## TlAg3Se2 in C2/m, -2.4% biaxial strain in the (001) plane, other dimensions held
r2SCAN results
remark: doubtful
mh* (harmonic average over directions): 0.471 m₀

## Cs2AgSbCl6 double perovskite in Fm-3m, +1% biaxial strain in the (110) plane
r2SCAN results
V/N: 30.9 Å³ per atom
measured: unstrained Cs2AgSbCl6 (Fm-3m): volume 30.32 Å³/atom (213 K, diffraction)

## In3GaS4, sheet, -0.5% biaxial strain in its plane
PBEsol results
remark: doubtful
conduction band minimum below the vacuum level: 4.47 eV

## GaAl3N4 in P-4m2, -2.4% biaxial strain in the (110) plane
CHGNet 0.3.0 (machine-learned potential) results
V/N: 10.7 Å³ per atom

## ScCu3Ga2O6 in C2/m
SevenNet-0+D3(BJ) (machine-learned potential) results
remark: without LO-TO splitting
highest Γ-point phonon frequency: 696 1/cm

## Os in P63/mmc
PBE results
V/N: 14.1 Å³ per atom
measured: volume 13.98 Å³/atom (diffraction)

## InTe in P63/mmc
LDA results
DOS within ~0.2 eV of EF: 0.364 states/eV per atom

## In3AlB2N6 in P31m
PBE results
mh* (harmonic average over directions): 0.342 m₀

## NiTaN2 in P-6m2
PBE results
magnetic moment per atom: 0.18 μ_B/atom

## SiC in P3m1
PET-MAD-S 1.6 (machine-learned potential) results
bulk modulus K: 199 GPa
measured: SiC (phase not stated): bulk modulus 224 GPa

## orthorhombic SnF2
PBE results
calculated lowest direct bandgap: 3.795 eV

## NbSTe, sheet
PBE results
average distance from each atom to its closest neighbor: 2.593 Å
geometric thickness (center to center of the outermost atoms): 3.363 Å
lattice parameter a: 3.534 Å
⟨dNN⟩ (Nb site, 6-fold coordination): 2.653 Å

## ZrGe2S2O4 in P1
r2SCAN results
V/N: 17.5 Å³ per atom

## HfNbN2 in P4/mmm
rVV10 results
V/N: 11.5 Å³ per atom

## tetragonal perovskite BaTiO3
PBEsol results
energy per atom referenced to the R3m structure: 1.31 meV/atom

## HfSnO4 in P21/c, +3% uniaxial strain along [001], other dimensions held
HSE06@PBE results
calculated lowest direct bandgap: 4.066 eV

## Mg2Hg2S3Se in R3m
PBE results
ρ: 5.020 g/cc
average distance from each atom to its closest neighbor: 2.516 Å
lattice parameter a: 4.198 Å
unit cell dimension c: 40.64 Å
⟨dNN⟩ (Mg site, 4-fold coordination): 2.524 Å

## SrPbTi2O6 in P4mm
PBEsol results
formation energy: -2.84 eV atom⁻¹

## CaBi2O4 in R3m
PBE0@PBE results
calculated band gap: 3.12 eV

## Mg3S2Se in P3m1
rSCAN results
V/N: 23.7 Å³ per atom

## Sn3SSe5 in P3m1, +1% biaxial strain in the (0001) plane
HSE06@PBE results
calculated band gap: 1.01 eV
measured: unstrained Sn3SSe5 (alloy, P-3m1): optical gap 1.41 eV (300 K, piezoreflectance)

## CdAlGaS4 in I-4, -3% biaxial strain in the (110) plane
HSEsol results
calculated lowest direct bandgap: 3.299 eV

## LiIn2 in P-3m1
r2SCAN results
remark: without LO-TO splitting
highest Γ-point phonon frequency: 312 1/cm

## Ti6CP5 in P2/m
SevenNet-l3i5 (machine-learned potential) results
remark: without LO-TO splitting
highest Γ-point phonon frequency: 594 1/cm